Computed values

| crystal | symmetry | functional | remark | result | experiment |
|---|---|---|---|---|---|
| Ba3MnNb2O9 | P-3m1 | r2SCAN meta-GGA | - | maximum on-site magnetic moment 4.17 Bohr magnetons; Js 0.00 T; magnetic energy difference ΔE = E_other − EFM (lowest-energy other order) -7 meV per magnetic atom | ordered moment = 4.91 μB (for Mn, 1.5 K, neutron powder diffraction), saturation moment per atom = 0.3267 μB (polycrystal, in a saturating field, 1.5 K, dc magnetization up to 35 T) |
| TlMn2S4 | P2/m | r2SCAN meta-GGA | - | maximum on-site magnetic moment 3.48 Bohr magnetons; Js 0.51 T; absolute spin polarisation at the Fermi level 100 %; magnetic energy difference ΔE = E_other − EFM (lowest-energy other order) 5 meV per magnetic atom | - |
| hexagonal Y₅Co₁₉P₁₂ | P6̄2m | r2SCAN meta-GGA | - | maximum on-site magnetic moment 1.43 Bohr magnetons; Js 0.24 T; absolute spin polarisation at the Fermi level 74 %; magnetic energy difference ΔE = E_other − EFM (lowest-energy other order) 8 meV per magnetic atom | - |
| tetragonal NaCoAs | P4/nmm | r2SCAN+rVV10 | the magnetic order is undecided | maximum on-site magnetic moment 1.11 Bohr magnetons; Js 0.00 T; absolute spin polarisation at the Fermi level 0.00 %; magnetic energy difference ΔE = E_other − EFM (lowest-energy other order) -2 meV per magnetic atom | - |
| Co2AlSi | Fm-3m | r2SCAN meta-GGA | - | maximum on-site magnetic moment 0.74 Bohr magnetons; Js 0.33 T; absolute spin polarisation at the Fermi level 56 %; magnetic energy difference ΔE = E_other − EFM (lowest-energy other order) 59 meV per magnetic atom | - |
| ZnMnSn2O6 | R3 | r2SCAN+U | - | maximum on-site magnetic moment 4.20 Bohr magnetons; Js 0.00 T; magnetic energy difference ΔE = E_other − EFM (lowest-energy other order) -1 meV per magnetic atom | - |
| cubic MgV₄S₈ | F4̄3m | r2SCAN meta-GGA | - | maximum on-site magnetic moment 1.40 Bohr magnetons; Js 0.29 T; magnetic energy difference ΔE = E_other − EFM (lowest-energy other order) 13 meV per magnetic atom | - |
| hexagonal Mg₂Mn₃O₈ | P6₃mc | r2SCAN+U | - | maximum on-site magnetic moment 2.61 Bohr magnetons; Js 0.79 T; magnetic energy difference ΔE = E_other − EFM (lowest-energy other order) 1 meV per magnetic atom | - |
| tetragonal Fe₂Ir | I4/mmm | r2SCAN meta-GGA | - | maximum on-site magnetic moment 3.13 Bohr magnetons; Js 2.08 T; absolute spin polarisation at the Fermi level 40 %; magnetic energy difference ΔE = E_other − EFM (lowest-energy other order) 91 meV per magnetic atom | - |
| Fe4CoAl5 | P4/mmm | r2SCAN meta-GGA | - | maximum on-site magnetic moment 2.18 Bohr magnetons; Js 0.00 T; absolute spin polarisation at the Fermi level 0.00 %; magnetic energy difference ΔE = E_other − EFM (lowest-energy other order) -51 meV per magnetic atom | - |
| triclinic CrZr₂O₆ | P1̄ | r2SCAN+U | - | maximum on-site magnetic moment 1.85 Bohr magnetons; Js 0.24 T; magnetic energy difference ΔE = E_other − EFM (lowest-energy other order) 1 meV per magnetic atom | - |
| monoclinic Gd₅Ru₂O₁₂ | C2/m | r2SCAN meta-GGA | - | maximum on-site magnetic moment 6.86 Bohr magnetons; Js 0.00 T; magnetic energy difference ΔE = E_other − EFM (lowest-energy other order) -11 meV per magnetic atom | - |
| HoFe2Ge2 | I4/mmm | r2SCAN meta-GGA | 4f moments left out | maximum on-site magnetic moment 2.75 Bohr magnetons; Js 0.75 T; absolute spin polarisation at the Fermi level 3 %; magnetic energy difference ΔE = E_other − EFM (lowest-energy other order) 34 meV per magnetic atom | saturation moment per atom = 1.94 μB (along c, 2 K, SQUID magnetisation at 55 kOe) |
| rhombohedral AuCrTe₂ | R3m | r2SCAN meta-GGA | the magnetic order is undecided | maximum on-site magnetic moment 3.33 Bohr magnetons; Js 0.00 T; absolute spin polarisation at the Fermi level 0.00 %; magnetic energy difference ΔE = E_other − EFM (lowest-energy other order) -3 meV per magnetic atom | - |
| orthorhombic LaMnSi₂ | Cmcm | r2SCAN meta-GGA | - | maximum on-site magnetic moment 3.50 Bohr magnetons; Js 0.00 T; absolute spin polarisation at the Fermi level 0.00 %; magnetic energy difference ΔE = E_other − EFM (lowest-energy other order) -81 meV per magnetic atom | ordered moment = 2.07 μB (for Mn, give or take 0.19, at 2 K, by neutron diffraction, on a powder), saturation moment per atom = 0.45 μB (powder, 4.2 K, magnetisation extrapolated to infinite field) |
| Al4V2O9 | P-3c1 | r2SCAN+U | - | maximum on-site magnetic moment 1.53 Bohr magnetons; Js 0.00 T; magnetic energy difference ΔE = E_other − EFM (lowest-energy other order) -2 meV per magnetic atom | - |